Calculated properties

## ordered Hf0.5Zr0.5SiO4 [Pmm2, no. 25], cell parameters taken from HfZrTi2O8
PBE+D3(BJ) results
electron effective mass: 0.30 electron masses

## ordered SnS0.5Se0.5 [Pmm2, no. 25]
PBE results
volume: 27.4 Å³ per atom

## MnP-type FeP [Pnma]
r²SCAN results
remark: doubtful
density of states within about 0.2 eV of the Fermi level: 0.102 states/eV per atom

## Ba2O6PbZr [P4/mmm, no. 123], biaxially strained by -1% in the (110) plane
PBE results
volume: 15.4 Å³ per atom

## B8FeMn [P2/m, no. 10]
WC results
magnetic moment: 0.05 μB per atom

## FeO3Ti [Cmcm, no. 63]
PBE results
remark: doubtful: it includes the strain energy of another functional's geometry
energy relative to the R-3 structure: 139.3 meV/atom

## As2OSr4 [I4/mmm, no. 139], +3% [110] uniaxial strain, lateral dimensions fixed
PBEsol results
remark: doubtful
mean electronic relative permittivity: 8.637

## BiNiO2S [P4mm, no. 99]
PBE results
density of states within about 0.2 eV of the Fermi level: 0.631 states/eV per atom
spin polarisation near the Fermi level: 11.92 %
largest spin moment on one atom: 0.342 μB

## AlGa2N4Sb [P-42m, no. 111]
LDA results
density of states within about 0.2 eV of the Fermi level: 0.263 states/eV per atom

## MoAg [R-3m]
MACE-MPA-0 (machine-learned potential) results
remark: without LO-TO splitting
highest zone-center phonon: 157 cm⁻¹

## ordered In0.625Ga0.125Al0.25N [Cm, no. 8], under biaxial strain of -3.6% in the (001) plane, other dimensions fixed
PBEsol results
hole mass (harmonic mean over directions): 0.345 m_e
energy relative to the unstrained cell: 41.63 meV/atom
mean in-plane stress, positive in tension: -14.40 GPa

## GeO4Ti [Cmmm, no. 65]
MS2 results
calculated smallest direct gap: 1.683 eV

## bcc molybdenum
WC results
density of states within about 0.2 eV of the Fermi level: 0.633 states/eV per atom
mean Fermi velocity: 7.833 10⁵ m/s

## IrNi2PdSi4 [Pm, no. 6]
PET-OMat-S (machine-learned potential) results
volume: 13.6 Å³ per atom

## GeSc2Se2Te2 [I-4m2]
PBEsol results
lattice constant a: 5.588 Å
lattice constant c: 11.41 Å
density: 5.365 g/cm³
mean distance to the nearest neighbour: 2.767 Å
shortest distance from Sc to its first shell of neighbours: 2.728 Å
longest distance from Sc to its first shell of neighbours: 2.816 Å

## AlCoCu2 [Immm, no. 71]
PET-OMat-S (machine-learned potential) results
formation energy: -0.13 eV per atom

## L10 NiFe [P4/mmm], at 3 GPa
PBEsol results
change in volume: -1.435 %

## Ge2Si [C2/m, no. 12]
PBEsol results
calculated band gap: 0.42 eV

## mawbyite (As2Fe2H2O10Pb)
PBE results
volume: 12.0 Å³ per atom
lab value: volume 11.50 Å³/atom (diffraction)

## Fe2HfSi2 [Pbcm, no. 57], biaxially strained by -3% in the (100) plane
PBE results
volume: 12.6 Å³ per atom

## MoTe4Ti [P-6m2, no. 187], biaxially strained by +1.2% in the (0001) plane
r2SCAN+SOC results
density of states within about 0.2 eV of the Fermi level: 0.246 states/eV per atom

## Co3NiSi8 [R-3m, no. 166], at p = 7.5 GPa
PBE results
density of states within about 0.4 eV of the Fermi level: 0.258 states/eV per atom

## C4Ge4Pb3Si5 [P3m1, no. 156], at p = 5 GPa
optB88-vdW results
density of states within about 0.4 eV of the Fermi level: 0.166 states/eV per atom

## InGaAs2 [P3m1], +0.75% biaxial strain in the (11-20) plane
r²SCAN results
lowest optical phonon at the zone centre (negative if imaginary): 47.84 cm⁻¹

## chalcopyrite CuInSe2 [I-42d]
LDA results
remark: doubtful: it includes the strain energy of another functional's geometry
formation energy: -0.41 eV per atom
lab value: formation enthalpy -200 kJ/mol

## MnCdCl4, sheet, on the lattice of MgCdCl4
PBE results
ionization energy: 6.27 eV

## ordered Ge0.75Si0.25 [P3m1, no. 156], -1% axial strain in the [0001] direction
Tersoff (force field) results
lowest optical phonon at the zone centre (negative if imaginary): 117.9 cm⁻¹

## Na2H6SeSO10 [P1]
r²SCAN results
remark: without LO-TO splitting
highest zone-center phonon: 3636 cm⁻¹

## NbO6SnSr2 [P4/mmm, no. 123]
SevenNet-0 (machine-learned potential) results
shear modulus (Hill average): 69.87 GPa
Young's modulus (Hill average): 179.8 GPa
elastic constant C11: 275.4 GPa
elastic constant C12: 65.07 GPa
elastic constant C13: 76.53 GPa
elastic constant C33: 276.3 GPa

## ordered Mg0.75Zn0.25Se [P3m1, no. 156]
LDA results
formation energy: -1.08 eV per atom

## Al2CdO6Sn [P-3m1, no. 164], biaxially strained by +1.5% in the (0001) plane
rev-vdW-DF2 results
remark: without LO-TO splitting
highest zone-center phonon: 826 cm⁻¹

## O6Si2Sn [C2, no. 5]
MACE-MPA-0+D3(BJ) (machine-learned potential) results
volume: 14.1 Å³ per atom